Computed values

compound, space group, system, functional, remark, result, experimental value
AgMnBr3, C2/m, "neutral Br vacancy (site 2 of 2), 30-atom cell", LDA, "doubtful: the moment doesn't fit the electron count, so bands are partly filled on this k-mesh", net spin magnetisation per cell 29.11 μ_B; maximum site-projected spin moment 4.738 μ_B, -
hexagonal Au3Ag(0001) slab, P63/mmc, 9.6 Å thick layer, PBEsol, -, vacuum work function 5.07 eV, -
LaRuIrAsP, C2221, -, r2SCAN+SOC, doubtful: the cell and its end members may not have kept one structure, "energy of mixing ΔE_mix (reference states: LaRuIrAs2 and LaRuIrP2, both in space group I-4m2) -3.270 meV/atom", -
orthorhombic ScInN2, Pmma, "C_N (next to 5 In and 1 Sc), 1-in-16 replacement", PBEsol, -, ΔE_sub 3.22 eV, -
monoclinic Mo2STeSe2, Pm, -, r2SCAN+rVV10, -, ρ_calc 6.535 g cm⁻³; mean distance to the closest neighbouring atom 2.514 angstrom; unit-cell parameter a 6.100 angstrom; lattice parameter b 3.296 angstrom; unit-cell parameter c 6.439 angstrom; β angle of the conventional unit cell 90.12 degrees, -
monoclinic Ga6AsSb5, C2, "neutral F_i, 36-atom supercell, referenced to the pure elements", BEEF-vdW, doubtful: it includes the strain energy of another functional's geometry, ΔEf -2.00 eV, -
tetragonal InBi(101) slab, P4/nmm, 13.8 Å thick layer, HSE12+SOC, doubtful: it includes the strain energy of another functional's geometry, γ_surf 0.31 J/m², -
trigonal LaVN2, P31, "P_N, 1-in-18 replacement", PBEsol, -, ΔE_sub 1.88 eV, -
α-TeO2, P41212, -, B3LYP, -, calculated width of the largest electronic gap close to EF 4.589 eV; calculated E_gap (HOMO-LUMO) 4.589 eV, optical gap 3.75 eV (α)
orthorhombic Ni2VS4, Imma, "Fe_Ni (4-fold site), 1-in-8 replacement", PBEsol, -, unit-cell parameter a 6.458 angstrom; lattice parameter b 6.897 angstrom; unit-cell parameter c 9.396 angstrom; average distance from the impurity site to the 4 nearest atoms 2.104 angstrom; volume change per atom -0.054 %, -
monoclinic Ag4CuAl3, P2/m, -, N12, -, calculated bandgap 0.00 eV, -
tetragonal Ru3IrNiAl5, P4mm, "Cu_Ni, 1-in-4 replacement", optB88-vdW, doubtful: it includes the strain energy of another functional's geometry, ΔE_sub 0.66 eV, -
monoclinic GaNbO4, C2/m, "Sn_Ga, 1-in-6 replacement", SOGGA, -, net spin magnetisation per cell 1 μ_B; maximum site-projected spin moment 0.306 μ_B, -
tetragonal ZrTiAg, I4mm, -, EAM (force field), -, B0 103 GPa, -
Ca2PN3, Cmce, "(001) surface, 5.6 Å film", PBEsol, -, γ_surf 1.23 J/m², -
orthorhombic ZrSnTe4(110) slab, Imma, 14.0 Å thick layer, LDA, -, vacuum work function 5.47 eV, -
cubic AgS2, Pa-3, "neutral V_Ag, 24-atom simulation cell, S-rich chemical potentials", PBEsol, -, ΔEf 0.59 eV, -
hexagonal Mg3PdGa2Al3(10-10) slab, P-62m, 5.9 Å thick layer, r2SCAN, -, vacuum work function 3.98 eV, -
hexagonal V2IrC, P63/mmc, "neutral vanadium antisite on the Ir site, 32-atom supercell, referenced to the pure elements", r2SCAN, -, ΔEf 0.62 eV, -
orthorhombic NaO, Cmce, -, r2SCAN, -, volume 12.7 Å^3/atom, NaO (P-62m): volume 12.48 Å³/atom (diffraction)
tetragonal SrPdAgSi2, I-4m2, -, LDA, -, electronic DOS in a window of about ±0.2 eV centered on the Fermi energy 0.442 states/eV per atom, -
tetragonal BaYSe2F, P4/mmm, "neutral O_i, 30-atom supercell, referenced to the pure elements", LDA, doubtful: it includes the strain energy of another functional's geometry, ΔEf -2.03 eV, -
trigonal KGeO6I(11-20) slab, P312, 7.6 Å thick layer, r2SCAN, -, IP 6.92 eV, -
orthorhombic MgZnSe2, Pmn21, -, r2SCAN+D3(BJ), -, directionally averaged hole effective mass (harmonic mean) 0.415 m_e, -